1. LuCdAsSe [P6_3mc, hexagonal]: r2SCAN+rVV10 calculated Eg^dir 1.67 eV
2. CaBi2S4 [R-3m, rhombohedral]: HSE06 calculated Eg^dir 2.37 eV, crystallographic density Dx 5.04 g cm⁻³, formation energy with respect to competing phases 32 meV atom⁻¹
3. Ga2Al7As9 [P6_3cm, hexagonal]: HSE06 calculated Eg^dir 2.22 eV, calculated band gap including spin-orbit coupling 2.11 eV
4. Ca4WO7 [P2_1, monoclinic]: HSE06 calculated Eg^dir 4.51 eV, crystallographic density Dx 4.69 g cm⁻³, formation energy with respect to competing phases 53 meV atom⁻¹
5. As2S11 [P1]: r2SCAN+D4 calculated Eg^dir 2.29 eV
6. Gd2MgZrO6 [R3, rhombohedral]: HSE06 calculated Eg^dir 6.17 eV, crystallographic density Dx 6.73 g cm⁻³, formation energy with respect to competing phases 68 meV atom⁻¹
7. Zn3Re4Si5O6N10 [Pm, monoclinic]: PBEsol calculated Eg^dir 1.61 eV
8. Sc2GeS4 [Pnma, orthorhombic]: HSE06 calculated Eg^dir 1.95 eV, calculated band gap including spin-orbit coupling 1.88 eV
9. BaMgI4 [I4_1/a, tetragonal]: HSE06 calculated Eg^dir 4.54 eV, calculated band gap including spin-orbit coupling 4.16 eV
10. PtSnTe [Pca2_1, orthorhombic]: HSE06 calculated Eg^dir 0.37 eV, calculated band gap including spin-orbit coupling 0.15 eV
11. Li2Cd2PCl3 [P-4m2]: r2SCAN+rVV10 calculated Eg^dir 2.22 eV
12. La2N2S [C2/c]: HSE06 calculated Eg^dir 1.37 eV
13. Cu2MgSiSe2S2 [C2, monoclinic]: HSE06 calculated Eg^dir 2.49 eV
14. LiSr2BiTe [P6_3/mmc, hexagonal]: HSE06 calculated Eg^dir 2.08 eV, calculated band gap including spin-orbit coupling 0.92 eV
15. ZnP2O6 [C2/c]: HSE06 calculated Eg^dir 6.84 eV, crystallographic density Dx 3.42 g cm⁻³, formation energy with respect to competing phases 11 meV atom⁻¹ [experiment: ZnP2O6 (amorphous): density = 2.88 g/cm³ (melt-quenched glass)]
16. BaMoS4 [C2/m, monoclinic]: HSE06 calculated Eg^dir 1.64 eV
17. K2CuNbOTe3 [P21/c]: HSE06 calculated Eg^dir 2.07 eV, calculated band gap including spin-orbit coupling 2.00 eV
18. AgMg2GaS4 [I-42m, tetragonal]: r2SCANh calculated Eg^dir 3.40 eV, calculated band gap including spin-orbit coupling 3.28 eV, crystallographic density Dx 3.33 g cm⁻³, formation energy with respect to competing phases 12 meV atom⁻¹
19. NdYAl2O6 [P2_1/m, monoclinic]: HSE06 (remark: 4f levels left out) calculated Eg^dir 6.43 eV
20. Sc2VO4(PO4) [I-4m2, tetragonal]: r²SCAN calculated Eg^dir 3.22 eV [experiment: ScV0.5P0.5O4 (alloy, I41/amd): band gap = 3.46 eV (295 K, diffuse reflectance)]
21. ZnGaF5 [C2/c, monoclinic]: HSEsol calculated Eg^dir 6.61 eV, calculated band gap including spin-orbit coupling 6.55 eV, crystallographic density Dx 4.62 g cm⁻³, formation energy with respect to competing phases 51 meV atom⁻¹
22. YIrTe4 [Pnma, orthorhombic]: HSE06 calculated Eg^dir 1.03 eV, calculated band gap including spin-orbit coupling 0.45 eV
23. BaZnOTe [Cmcm]: HSE06 calculated Eg^dir 2.54 eV, calculated band gap including spin-orbit coupling 2.29 eV
24. Ac2Mo3S12 [C2/c, monoclinic]: HSE06 calculated Eg^dir 1.59 eV, calculated band gap including spin-orbit coupling 1.53 eV
25. Tl2WO6 [P21/c]: HSE06 calculated Eg^dir 2.72 eV
26. CaPo [P6_3/mmc, hexagonal]: HSE06 calculated Eg^dir 2.13 eV, calculated band gap including spin-orbit coupling 1.67 eV, crystallographic density Dx 4.81 g cm⁻³, formation energy with respect to competing phases 124 meV atom⁻¹ [experiment: CaPo (halite type, Fm-3m): density = 6.04 g/cm³]
27. CuGePS [Pca2_1, orthorhombic]: HSE06 calculated Eg^dir 1.57 eV, calculated band gap including spin-orbit coupling 1.27 eV
28. ordered K1.5Na0.5Mg3SnO6 [C2/m, monoclinic]: HSE06 calculated Eg^dir 5.13 eV
29. Mg2ScAl5Te5S6 [R-3m, rhombohedral]: HSE06+D3 calculated Eg^dir 3.14 eV, calculated band gap including spin-orbit coupling 2.68 eV, crystallographic density Dx 3.78 g cm⁻³, formation energy with respect to competing phases 42 meV atom⁻¹
30. Cs2SnO3 [Cmc21]: HSE06 calculated Eg^dir 3.87 eV, crystallographic density Dx 4.68 g cm⁻³
31. AgAl3As2S2 [P-4m2]: HSE06 calculated Eg^dir 2.28 eV
32. Mg2Sc2Sn2O9 [P-3, trigonal]: HSE06 calculated Eg^dir 4.34 eV, crystallographic density Dx 5.02 g cm⁻³, formation energy with respect to competing phases 44 meV atom⁻¹